Calculations on monoclinic Ta5Nb3N12 [Pm] with hybrid DFT (HSE06) (remark: doubtful: it includes the strain energy of another functional's geometry) yield a formation energy of -1.08 eV per atom.
Calculations on tetragonal Hf4CoZn [P4/mmm] with DFT-PBEsol yield an elastic constant C13 of 103.6 GPa, an elastic constant C33 of 157.3 GPa, an elastic constant C44 of 72.71 GPa, a largest spin moment on one atom of 0.357 μB, a Poisson's ratio (Hill average) of 0.308 and a longitudinal speed of sound in a polycrystal of 4.013 km/s.
Calculations on trigonal W2AlInO8 [P-3m1] with DFT (LDA) (remark: doubtful: it includes the strain energy of another functional's geometry) yield an energy of mixing from WInO4 and WAlO4 in the P-3m1 structure of 211.5 meV/atom.
Calculations on Pb_Al (site 5 of 5) in tetragonal Ag3Al5 [P4mm] (1/20 substitution) with SOGGA yield a substitution energy of 1.32 eV.
With hybrid DFT (HSE06), we obtain for tetragonal CsRbK2Ca4Sb4 [I4mm] a volume of 41.1 Å³ per atom.
With hybrid DFT (HSE06), we obtain for trigonal Ge3Bi10Se2Te21 [P3] (close dopant pair) (remark: doubtful: it includes the strain energy of another functional's geometry) an interaction energy of the pair (negative for attraction) of -0.346 eV.
Calculations on Zn5S2SeTe2 [I-4m2] with HISS yield a mean electron effective mass of 0.17 electron masses.
With optPBE-vdW, we obtain for Pt substituting for Pd (12-fold site) in Pd7SnP2 [Fmmm] (1 in 21) a substitution energy of 0.19 eV.
Calculations on neutral Ag_Ti (next to 6 Ag and 8 Ti) in tetragonal Ti3Ag4 [I4/mmm] (supercell size: 35 atoms) with PBEsol+DMFT yield a largest lasting moment of a d shell in the paramagnet of 0.672 μB and a largest instantaneous moment of a d shell of 1.785 μB.
Calculations on Se substituting for Si in SiO2 [P6322] (1 in 12) with hybrid DFT (HSE06) yield a calculated widest gap near the Fermi level of 4.850 eV and a calculated gap between filled and empty levels of 4.850 eV. When undoped SiO2 (amorphous) is measured, the band gap is 8.9 eV (approximate).
Calculations on As_N in rhombohedral Ag3NO3Se [R3c] (1/4 substitution) with hybrid DFT (HSE06) (remark: doubtful: it includes the strain energy of another functional's geometry) yield a substitution energy of -1.24 eV.
With r2SCAN+rVV10, we obtain for Ta_Ti in trigonal ZrTiSnS6 [P3m1] (1/4 substitution) a largest spin moment on one atom of 0.213 μB.
With MACE-MPA-0 (machine-learned potential), we obtain for tetragonal SeO2 (selenium dioxide) [P41212] a volume of 16.4 Å³ per atom. Measurements on SeO2 (P42/mbc) find a volume of 14.75 Å³/atom (286 K, diffraction).
Calculations on the tetragonal VFePtPd (100) surface [I-4m2] (5.6 Å thick film) with DFT-PBEsol (remark: doubtful) yield a net magnetic moment of 0.25 μB per atom.
With hybrid DFT (HSE06), we obtain for Mn_Fe (next to 9 Ni and 3 Pd) in monoclinic Fe3CoPd2Ni6 [Pm] (1/6 substitution) a density of states within about 0.4 eV of the Fermi level of 0.217 states/eV per atom, a spin polarisation near the Fermi level of -9.28 %, a net spin moment of the cell of 36.09 μB and a largest spin moment on one atom of 4.122 μB.
With rMS-RPBEl, we obtain for neutral Zn_i in orthorhombic Sr4PdZn3 [Pmm2] (32-atom supercell, referenced to the pure elements) (remark: doubtful: it includes the strain energy of another functional's geometry) a formation energy of 0.91 eV.
Calculations on the orthorhombic ScZr2In3 (100) surface [Cmmm] (4.4 Å thick film) with MS0 yield a calculated band gap of 0.00 eV.
Calculations on monoclinic InSbSe [Pm] with r2SCAN+rVV10 yield a hole mass (harmonic mean over directions) of 0.864 m_e.
With DFT (r2SCAN), we obtain for Si substituting for As in Al4P3As [P3m1] (1 in 4) a substitution energy of 2.38 eV.
With DFT-PBEsol, we obtain for a slab model of the (100) surface of CrRh8 (approximately 8 Å thick, {110} in cubic notation) a work function of 4.56 eV.
Calculations on the (11-20) surface of Rb2K2BeAs2 [R-3m] (5.7 Å film) with hybrid DFT (HSE06) yield an ionization potential of 2.13 eV.
Calculations on neutral V_Se (next to 1 Cu and 3 Pd) in tetragonal Pd5CuSe8 [I-4m2] (28-atom supercell, referenced to the pure elements) with DFT (r2SCAN) yield a formation energy of 1.24 eV.
With MACE-MPA-0 (machine-learned potential), we obtain for neutral V_Sr in rhombohedral SrCaNI [R3m] (28-atom supercell, referenced to the pure elements) a formation energy of 2.05 eV.
With DFT-PBEsol, we obtain for the trigonal WMoC (10-10) surface [P-3m1] (10.5 Å thick film) a density of states within about 0.2 eV of the Fermi level of 0.632 states/eV per atom.